Experimentally, undoped GaN (2H, P63mc) has a band gap of 3.39 eV (300 K). When the point defect $\mathrm{B_{Ga}}$ in wurtzite GaN (1 in every 18 substituted) is calculated with HSE06@PBE, the calculated largest gap near E$_F$ is 3.323 eV and the calculated energy gap between occupied and unoccupied states is 3.323 eV.
We ran r2SCAN+rVV10 on GaIn$_3$Te$_2$Se$_2$ (P3m1, #156) and found that its calculated largest gap near E$_F$ is 0.377 eV and its calculated energy gap between occupied and unoccupied states is 0.377 eV.
When the point defect $\mathrm{W_{Mo}}$ in Mo$_3$KTe$_3$ (P6$_3$/m, #176) (8.33% W doping) is calculated with HSE, the calculated largest gap near E$_F$ is 0.344 eV and the calculated energy gap between occupied and unoccupied states is 0.344 eV.
Experimentally, ZnO (P63mc) has a band gap of 3.37 eV (powder, 10 K, photoluminescence). When wurtzite ZnO (P63mc) is calculated with GGA-PBE, the calculated largest gap near E$_F$ is 0.800 eV and the calculated energy gap between occupied and unoccupied states is 0.800 eV.
When Cd2SSe (P3m1) is calculated with HSE, the calculated largest gap near E$_F$ is 1.787 eV and the calculated energy gap between occupied and unoccupied states is 1.787 eV.
We ran HSE06@PBE on Zn$_2$SSe (R3m, #160) and found that its calculated largest gap near E$_F$ is 2.597 eV and its calculated energy gap between occupied and unoccupied states is 2.597 eV.
When the point defect $\mathrm{Sb_{Se}}$ in NaKSe (F$\bar{4}$3m, #216) (1 in every 8 substituted) is calculated with GGA-PBE, the calculated largest gap near E$_F$ is 1.016 eV and the calculated energy gap between occupied and unoccupied states is 0.000 eV.
We ran GGA-PBE on F substituting for O (next to 4 Y) in LaYO3 (P-3m1) (4.17% F) and found that its calculated largest gap near E$_F$ is 3.866 eV and its calculated energy gap between occupied and unoccupied states is 0.000 eV.
We ran GGA-PBEsol on the neutral point defect $\mathrm{O_{i}}$ in HgMg$_3$STe$_3$ (P3m1, #156) (simulation box of 32 atoms) and found that its calculated largest gap near E$_F$ is 0.926 eV and its calculated energy gap between occupied and unoccupied states is 0.926 eV.
In experiments on Si0.5Ge0.5 (alloy, amorphous), the optical gap is 1.43 eV (film, hydrogenated a-Si,Ge:H, about 50 at.% Ge, magnetron sputtered, Tauc plot). When SiGe (P-1) is calculated with GGA-PBE, the calculated largest gap near E$_F$ is 0.517 eV and the calculated energy gap between occupied and unoccupied states is 0.517 eV.
When the neutral point defect $\mathrm{V_{Sn}}$ in SnSiO$_4$ (Cmmm, #65) (simulation box of 24 atoms) is calculated with GGA-PBEsol (remark: doubtful: the moment doesn't fit the electron count, so bands are partly filled on this k-mesh), the calculated largest gap near E$_F$ is 2.037 eV and the calculated energy gap between occupied and unoccupied states is 0.000 eV.
As measured, undoped BaZr0.5Sn0.5O3 (alloy, Pm-3m) has a band gap of 4.2 eV (UV-vis diffuse reflectance at room temperature). We ran r²SCAN on the neutral point defect $\mathrm{V_{O}}$ (next to 1 Sn and 1 Zr) in SnZrBa$_2$O$_6$ (P4/mmm, #123) (simulation box of 30 atoms) and found that its calculated largest gap near E$_F$ is 1.986 eV and its calculated energy gap between occupied and unoccupied states is 1.986 eV.
When undoped WO3 (P21/c) is measured, the band gap is 2.8 eV (approximate). We ran GGA-PBE on F substituting for O (next to 2 W) in WO3 (Cmcm) (8.33% F) and found that its calculated largest gap near E$_F$ is 0.718 eV and its calculated energy gap between occupied and unoccupied states is 0.000 eV.
When the neutral point defect $\mathrm{V_{Mg}}$ (site 2 of 2) in Mg$_3$CaH$_8$ (Immm, #71) (simulation box of 24 atoms) is calculated with r²SCAN, the calculated largest gap near E$_F$ is 2.312 eV and the calculated energy gap between occupied and unoccupied states is 2.312 eV.
When undoped MgSiO3 (enstatite, Pbca) is measured, the band gap is 8.8 eV (300 K, normal-incidence specular reflectance). When the point defect $\mathrm{Sn_{Si}}$ in MgSiO$_3$ (R32, #155) (1 in every 8 substituted) is calculated with HSE06@PBE, the calculated largest gap near E$_F$ is 5.749 eV and the calculated energy gap between occupied and unoccupied states is 5.749 eV.
Experiment gives undoped CdBr2 (R-3m) a band gap of 4.5 eV. We ran HSE on a neutral Cd vacancy in CdCl2-type CdBr2 (R-3m) (36-atom cell) and found that its calculated largest gap near E$_F$ is 3.549 eV, its calculated energy gap between occupied and unoccupied states is 0.233 eV, its total magnetization of the cell is 2 μ_B and its maximum site-projected spin moment is 0.208 μ_B.
When NbTaO$_5$ (P2/m, #10) is calculated with GGA-PBE, the calculated largest gap near E$_F$ is 2.588 eV and the calculated energy gap between occupied and unoccupied states is 2.588 eV.
We ran PBEsol+D3(BJ) on the neutral point defect $\mathrm{V_{Te}}$ (next to 1 Bi and 2 Sb) in a sheet of InBi$_2$SbTe$_6$ (simulation box of 20 atoms) and found that its calculated largest gap near E$_F$ is 0.287 eV and its calculated energy gap between occupied and unoccupied states is 0.158 eV.
When the neutral point defect $\mathrm{V_{Al}}$ in GaAlN$_2$ (R$\bar{3}$m, #166) (simulation box of 52 atoms) is calculated with DFT-LDA, the calculated largest gap near E$_F$ is 2.376 eV and the calculated energy gap between occupied and unoccupied states is 0.000 eV.
When β-NaS (P6$_3$/mmc, #194) is calculated with HSE06@PBE, the calculated largest gap near E$_F$ is 2.303 eV and the calculated energy gap between occupied and unoccupied states is 2.303 eV.
When the neutral point defect $\mathrm{O_{i}}$ in Ge$_5$SiN$_8$ (F$\bar{4}$3m, #216) (simulation box of 28 atoms) is calculated with HSE06@PBE, the calculated largest gap near E$_F$ is 2.199 eV and the calculated energy gap between occupied and unoccupied states is 2.199 eV.
We ran r2SCAN+rVV10 on the point defect $\mathrm{Ga_{Ni}}$ (site 3 of 3) in Ni$_3$Pd$_3$Rb$_4$S$_8$ (C2, #5) (1 in every 6 substituted) and found that its calculated largest gap near E$_F$ is 0.383 eV and its calculated energy gap between occupied and unoccupied states is 0.383 eV.
When SnHf$_2$SiO$_8$ (I$\bar{4}$m2, #119) is calculated with GGA-PBEsol, the calculated largest gap near E$_F$ is 3.469 eV and the calculated energy gap between occupied and unoccupied states is 3.469 eV.
Measurements on undoped NaSbSe2 (Fm-3m) find a band gap of 1.3 eV (298 K, approximate). When the point defect $\mathrm{Br_{Se}}$ in NaSbSe$_2$ (R$\bar{3}$m, #166) (1 in every 32 substituted) is calculated with r²SCAN, the calculated largest gap near E$_F$ is 0.900 eV and the calculated energy gap between occupied and unoccupied states is 0.000 eV.